Simulation summary

r²SCAN run on B₇P₂Bi₃Sb₂ in No. 160 finished: calculated Eg = 0.2 eV
r²SCAN run on BaVN₂ in No. 129 finished: volumetric mass density = 5.915 g/cm3, mean nearest-neighbour distance = 2.070 angstrom, cell length a = 3.908 angstrom, lattice parameter c = 7.949 angstrom, average distance from the V site to its first coordination shell = 1.731 angstrom
PET-MAD-S 1.6 (machine-learned potential) run on Ca₂ZnSi in No. 38 (remark: without LO-TO splitting) finished: top zone-centre optical mode = 281 1/cm
MACE-MPA-0 (machine-learned potential) run on Ta₃N₂ in No. 167 finished: Voigt–Reuss–Hill shear modulus = 110.2 GPa, aggregate Young's modulus Y (VRH) = 294.8 GPa, elastic stiffness coefficient c11 = 472.3 GPa, elastic stiffness coefficient c12 = 217.4 GPa, elastic stiffness coefficient c13 = 236.6 GPa, elastic stiffness coefficient c33 = 411.2 GPa
Stillinger-Weber (force field) run on Cd6S2Te3Se in Cm (remark: without LO-TO splitting) finished: top zone-centre optical mode = 344 1/cm
GLLB-SC run on rock-salt muriate of potash in No. 225 finished: me* = 0.50 mₑ; vs measured: electron mass = 0.922 m_e (polaron mass, low temperature, cyclotron resonance)
PBEsol+SOC run on Tl2VF6 in Fm-3m, +1.6% uniaxial strain along [111], other dimensions held finished: total magnetic moment per atom = 0.1 μB/atom
LDA run on CdHg3Se2Te2 in Cmm2 finished: formation energy from the elements = -0.2 eV/atom
GGA-PBEsol run on SrRh3Sn2 in P6mm (remark: without LO-TO splitting) finished: top zone-centre optical mode = 251 1/cm
HSEsol run on Mo4ZrN4 in I4/m finished: volume per atom = 11 Å³ per atom
optB86b-vdW run on CoC₂N₂SeS in No. 8 (remark: doubtful: it includes the strain energy of another functional's geometry) finished: formation energy from the elements = 0.2 eV/atom
PET-OMat-S (machine-learned potential) run on ZnSnAs₂ (zinc tin diarsenide) in No. 160 finished: mean κ_lat (T = 300 K) = 9.451 W m-1 K-1, lattice thermal conductivity κ⊥ (normal to c) at 300 K = 11.27 W m-1 K-1, phonon thermal conductivity along the c-axis at 300 K = 5.808 W m-1 K-1, direction-averaged lattice contribution to the thermal conductivity at 300 K with every element isotopically pure = 9.681 W m-1 K-1; vs measured: ZnSnAs2 (I-42d): thermal conductivity = 5.6 W/(m K) (polycrystal, 300 K, flash thermal diffusivity); ZnSnAs2 (chalcopyrite, I-42d): thermal conductivity = 15 W/(m K) (300 K)